When K$_2$NaGaAs$_2$ (space group Ibam, no. 72) (-2% biaxial strain in the (001) plane) is calculated with PBEsol, the lattice parameter a is 6.567 Å, the cell length b is 14.48 Å, the c-axis lattice parameter is 6.611 Å, the D$_{calc}$ is 3.389 g/cc, the mean distance to the closest neighbouring atom is 2.841 Å and the minimum distance from Na to its nearest neighbors is 2.914 Å. In the lab, K2NaGaAs2 (Ibam) shows a = 6.733, b = 14.809, c = 6.574 Å (diffraction, on the paper's own axes). In the lab, unstrained K2NaGaAs2 (Ibam) shows a density of 3.25 g/cm³ (X-ray density).
We ran PBE on Sr2PbZr3O9 (space group P4/mmm) (at 4 GPa) and found that its lattice parameter a is 4.144 Å, its c-axis lattice parameter is 12.44 Å, its D$_{calc}$ is 6.221 g/cc, its mean distance to the closest neighbouring atom is 2.238 Å and its mean distance between the zirconium site and the 6 closest atoms is 2.072 Å.
When Ga$_3$PAs$_2$ (space group P3m1, no. 156) is calculated with PBEsol, the lattice parameter a is 3.950 Å, the c-axis lattice parameter is 19.34 Å, the D$_{calc}$ is 4.957 g/cc and the mean distance to the closest neighbouring atom is 2.400 Å.
When InAlO$_3$ (space group P6$_3$/mmc, no. 194) (at 3 GPa) is calculated with PBEsol, the lattice parameter a is 3.240 Å, the c-axis lattice parameter is 11.85 Å, the D$_{calc}$ is 5.853 g/cc, the mean distance to the closest neighbouring atom is 1.931 Å, the minimum distance from O to its nearest neighbors is 1.870 Å and the distance from oxygen to the furthest atom in its first coordination sphere is 1.874 Å.
We ran PBE+D3(BJ) on ZrSSe (space group C2/m, no. 12) (+0.75% uniaxial strain along [010]) and found that its lattice parameter a is 13.31 Å, its cell length b is 3.717 Å, its c-axis lattice parameter is 6.366 Å, its D$_{calc}$ is 4.810 g/cc, its mean distance to the closest neighbouring atom is 2.591 Å and its minimum distance from Se to its nearest neighbors is 2.676 Å.
We ran PBE on Sr2MnSi3 (space group Pnnm) and found that its lattice parameter a is 11.11 Å, its cell length b is 11.23 Å and its c-axis lattice parameter is 4.408 Å.
When MgZnSi$_2$O$_6$ (space group Cm, no. 8) (+1.5% biaxial strain in the (100) plane) is calculated with PBEsol, the lattice parameter a is 12.51 Å, the cell length b is 2.942 Å, the c-axis lattice parameter is 5.693 Å, the D$_{calc}$ is 3.905 g/cc, the mean distance to the closest neighbouring atom is 1.715 Å and the minimum distance from Mg to its nearest neighbors is 2.003 Å.
We ran PBE on Ruddlesden–Popper Sr3Ti2O7 (space group I4/mmm) (+2% biaxial strain in the (001) plane) and found that its lattice parameter a is 4.013 Å, its c-axis lattice parameter is 20.20 Å, its D$_{calc}$ is 4.803 g/cc, its mean distance to the closest neighbouring atom is 2.127 Å, its minimum distance from O to its nearest neighbors is 1.939 Å and its distance from oxygen to the furthest atom in its first coordination sphere is 2.007 Å. Experimentally, unstrained Sr3Ti2O7 (Ruddlesden-Popper n=2, I4/mmm) has a = 3.899, c = 20.308 Å.